Simulation summary

rock-salt RbBr by DFT-PBEsol → cell length a 6.848 Å, ρ_calc 3.421 g/cm3, mean nearest-neighbour (NN) spacing 3.424 Å [measured: a = 6.855 Å (rock-salt), density = 3.36 g/cm³]
PtTe [P42/mmc, #131] by DFT-PBEsol → cell length a 3.933 Å, mean nearest-neighbour (NN) spacing 2.592 Å, average bond length from Te to its 4 closest atoms 2.592 Å
GaInN2 [P-4m2, #115], +2.4% uniaxial strain along [001] by DFT-PBEsol → cell length a 3.305 Å, unit-cell edge length c 4.891 Å, ρ_calc 6.607 g/cm3, mean nearest-neighbour (NN) spacing 2.017 Å, shortest Ga–neighbor distance in the first coordination shell 1.976 Å, maximum first-shell Ga–neighbour separation r_max 1.976 Å
rock-salt LaSb by DFT-PBEsol → cell length a 6.450 Å, ρ_calc 6.453 g/cm3, mean nearest-neighbour (NN) spacing 3.225 Å, average bond length from Sb to its 6 closest atoms 3.225 Å [measured: a = 6.488 Å (NaCl type)]
cubic Ag2O [Pn-3m] by DFT-r2SCAN → cell length a 4.754 Å, ρ_calc 7.164 g/cm3, mean nearest-neighbour (NN) spacing 2.058 Å, shortest Ag–neighbor distance in the first coordination shell 2.058 Å, maximum first-shell Ag–neighbour separation r_max 2.058 Å [measured: a = 4.7 Å (diffraction), density = 7.14 g/cm³ (298 K)]
CuAu-ordered AlGaAs2 by DFT-PBEsol → cell length a 4.010 Å, unit-cell edge length c 5.663 Å, ρ_calc 4.496 g/cm3, mean nearest-neighbour (NN) spacing 2.454 Å, shortest As–neighbor distance in the first coordination shell 2.453 Å, maximum first-shell As–neighbour separation r_max 2.456 Å
Nb [Im-3m, #229] by DFT-PBEsol → cell length a 3.267 Å, ρ_calc 8.850 g/cm3, mean nearest-neighbour (NN) spacing 2.829 Å, average bond length from Nb to its 8 closest atoms 2.829 Å [measured: a = 3.3 Å (293 K, X-ray diffraction), density = 8.55 g/cm³ (annealed sheet)]
Al2PAs [P3m1], +1.2% biaxial strain in the (0001) plane by DFT-PBEsol → cell length a 3.979 Å, unit-cell edge length c 6.423 Å, ρ_calc 3.015 g/cm3, mean nearest-neighbour (NN) spacing 2.404 Å, shortest P–neighbor distance in the first coordination shell 2.379 Å, maximum first-shell P–neighbour separation r_max 2.410 Å
cubic BN by DFT-PBEsol → cell length a 3.607 Å, ρ_calc 3.512 g/cm3, mean nearest-neighbour (NN) spacing 1.562 Å [measured: a = 3.62 Å (cubic), density = 3.5 g/cm³ (cubic (zincblende), X-ray lattice constant)]
ScAgSe2 [P-3m1] by DFT-PBEsol → cell length a 3.857 Å, unit-cell edge length c 6.462 Å, ρ_calc 6.200 g/cm3, mean nearest-neighbour (NN) spacing 2.729 Å, shortest Sc–neighbor distance in the first coordination shell 2.706 Å, maximum first-shell Sc–neighbour separation r_max 2.706 Å [measured: ScAgSe2 (orthorhombic, AgErSe2 type, P212121): density = 5.33 g/cm³ (X-ray density)]
Heusler AlCu2Zr [Fm-3m, #225] by DFT-PBEsol → cell length a 6.172 Å, ρ_calc 6.931 g/cm3, mean nearest-neighbour (NN) spacing 2.672 Å [measured: a = 6.216 Å]
ZnSiN2 [R3m, #160], -1.5% biaxial strain in the (0001) plane by PBE+D3(BJ) → cell length a 3.012 Å, unit-cell edge length c 15.71 Å, ρ_calc 4.904 g/cm3, mean nearest-neighbour (NN) spacing 1.771 Å, shortest Si–neighbor distance in the first coordination shell 1.646 Å, maximum first-shell Si–neighbour separation r_max 1.646 Å